Computed values

Within DFT (r2SCAN), ZrVS4 (Pc) is found to have a cell length a of 6.055 Å, a lattice parameter b of 6.096 Å, a length of lattice vector c of 6.309 Å, a crystal density of 3.916 g/cm³, an average nearest-neighbor distance of 2.417 Å and an interaxial angle β in the conventional cell of 100.0 °.
A Sn dopant on a Si site in C40 WSi2 (5.56% Sn) was studied in DFT (r2SCAN), where its cell length a equals 4.623 Å, its length of lattice vector c equals 6.660 Å, its ⟨d_NN⟩ (dopant site, 10-fold coordination) equals 2.710 Å and its ΔV/V (per-atom volumes) equals 2.648 %.
A Co dopant on a Cr site in LaCrO3 (R-3c) (1 in 8) was studied in DFT (r2SCAN), where its cell length a equals 5.539 Å, its length of lattice vector c equals 13.26 Å, its ⟨d_NN⟩ (dopant site, 6-fold coordination) equals 2.000 Å and its ΔV/V (per-atom volumes) equals -0.047 %.
A Si dopant on an Al site in FePdAl2 (P4/mmm) (1 in 16) was studied in DFT (r2SCAN), where its cell length a equals 2.932 Å, its length of lattice vector c equals 5.879 Å, its ⟨d_NN⟩ (dopant site, 9-fold coordination) equals 2.514 Å and its ΔV/V (per-atom volumes) equals -0.535 %.
Experiment gives Lu2FeS4 (Fd-3m) a = 10.81 Å (spinel). Lu2FeS4 (Fd-3m) was studied in DFT-PBEsol, where its cell length a equals 10.63 Å.
A B dopant on a C site in CN (Pnnm) (1 in 16) was studied in DFT (r2SCAN), where its cell length a equals 3.968 Å, its lattice parameter b equals 5.296 Å, its length of lattice vector c equals 2.372 Å, its ⟨d_NN⟩ (dopant site, 4-fold coordination) equals 1.539 Å and its ΔV/V (per-atom volumes) equals 1.335 %.
A S dopant on an O site (site 4 of 4) in BaPbZr2O6 (Cm) (1 in 18) was studied in DFT (r2SCAN), where its cell length a equals 5.893 Å, its lattice parameter b equals 5.853 Å, its length of lattice vector c equals 9.058 Å, its ⟨d_NN⟩ (dopant site, 2-fold coordination) equals 2.539 Å and its ΔV/V (per-atom volumes) equals 5.651 %.
As measured, ZnSiAs2 (I-42d) has a = 5.611 Å (chalcopyrite, 298 K). Within hybrid DFT (HSE06), chalcopyrite ZnSiAs2 is found to have a cell length a of 5.631 Å and a length of lattice vector c of 10.93 Å.
Within hybrid DFT (HSE06), a Nb dopant on a Ta site in Ba2LaTaO6 (C2/m) (1 in 4) is found to have a cell length a of 10.51 Å, a lattice parameter b of 6.086 Å, a length of lattice vector c of 6.147 Å, a ⟨d_NN⟩ (dopant site, 6-fold coordination) of 1.996 Å and a ΔV/V (per-atom volumes) of -0.075 %.
A Cd dopant on an Ag site in NaAgC2N2 (R-3m) (1 in 4) was studied in DFT (r2SCAN), where its cell length a equals 3.553 Å, its length of lattice vector c equals 27.50 Å, its ⟨d_NN⟩ (dopant site, 2-fold coordination) equals 2.054 Å and its ΔV/V (per-atom volumes) equals -2.999 %.
Within DFT (r2SCAN), Mg6VCrO8 (P4/mmm) is found to have a cell length a of 4.259 Å and a length of lattice vector c of 8.446 Å.
MgBi2 (C2/m) was studied in DFT (r2SCAN), where its cell length a equals 11.49 Å, its lattice parameter b equals 3.456 Å and its length of lattice vector c equals 9.918 Å.
As measured, Rh2S3 (Pbcn) has a = 8.462, b = 5.985, c = 6.138 Å (diffraction, on the paper's own axes) and a density of 6.4 g/cm³ (298 K). Within DFT (r2SCAN), Rh2S3 (Pbcn) is found to have a cell length a of 8.513 Å, a lattice parameter b of 6.005 Å, a length of lattice vector c of 6.163 Å, a crystal density of 6.367 g/cm³, an average nearest-neighbor distance of 2.325 Å and a closest atom–atom distance of 2.311 Å.
Within hybrid DFT (HSE06), a Si dopant on a Se site in Bi2O2Se (I4/mmm) (1 in 5) is found to have a cell length a of 3.861 Å, a length of lattice vector c of 12.46 Å, a ⟨d_NN⟩ (dopant site, 20-fold coordination) of 3.548 Å and a ΔV/V (per-atom volumes) of 0.960 %.
Within DFT-PBEsol, a Ru dopant on a Fe site in L12 Fe3Pt (1 in 24) is found to have a cell length a of 3.673 Å, a ⟨d_NN⟩ (dopant site, 12-fold coordination) of 2.595 Å and a ΔV/V (per-atom volumes) of 0.022 %.
Within DFT (r2SCAN), SrCaAuAl (Amm2) is found to have a cell length a of 4.536 Å, a lattice parameter b of 4.447 Å, a length of lattice vector c of 11.61 Å, a crystal density of 4.985 g/cm³, an average nearest-neighbor distance of 2.902 Å and a closest atom–atom distance of 2.598 Å.
Cs3TeO4F (P-43m) was studied in hybrid DFT (HSE06), where its cell length a equals 6.219 Å, its crystal density equals 4.207 g/cm³, its average nearest-neighbor distance equals 2.386 Å and its average nearest-neighbor distance around Te (CN = 4) equals 1.813 Å.
A La dopant on a Ba site in Ba2ScPd4Sb3 (C222) (1 in 6) was studied in DFT (r2SCAN), where its cell length a equals 6.533 Å, its lattice parameter b equals 6.545 Å, its length of lattice vector c equals 11.20 Å, its ⟨d_NN⟩ (dopant site, 16-fold coordination) equals 3.551 Å and its ΔV/V (per-atom volumes) equals -1.060 %.
Bi substituting for S in TaSnSSe3 (P3m1) (1 in 4) was studied in r2SCAN+D3(BJ), where its cell length a equals 3.651 Å, its length of lattice vector c equals 12.49 Å, its ⟨d_NN⟩ (dopant site, 3-fold coordination) equals 2.932 Å and its ΔV/V (per-atom volumes) equals 2.671 %.
Within DFT (r2SCAN), ScAsO3 (R3m) is found to have a cell length a of 5.765 Å and a length of lattice vector c of 7.633 Å.
TaZrS4 (P2/m) was studied in r2SCAN+D3(BJ), where its cell length a equals 5.875 Å, its lattice parameter b equals 3.492 Å and its length of lattice vector c equals 6.092 Å.
Within DFT (r2SCAN), a Cs dopant on a Ba site in frankdicksonite (BaF2) (1 in 8) is found to have a cell length a of 6.258 Å, a ⟨d_NN⟩ (dopant site, 8-fold coordination) of 2.891 Å and a ΔV/V (per-atom volumes) of 3.088 %.
A Si dopant on a P site in CaSnP2O8 (C2/m) (1 in 6) was studied in hybrid DFT (HSE06), where its cell length a equals 8.129 Å, its lattice parameter b equals 5.305 Å, its length of lattice vector c equals 7.147 Å, its ⟨d_NN⟩ (dopant site, 4-fold coordination) equals 1.626 Å and its ΔV/V (per-atom volumes) equals 0.349 %.
Within DFT (r2SCAN), YVSe4 (I4_1/a) is found to have a cell length a of 6.421 Å, a length of lattice vector c of 14.65 Å, a crystal density of 5.010 g/cm³, an average nearest-neighbor distance of 2.402 Å and an average nearest-neighbor distance around V (CN = 4) of 2.292 Å.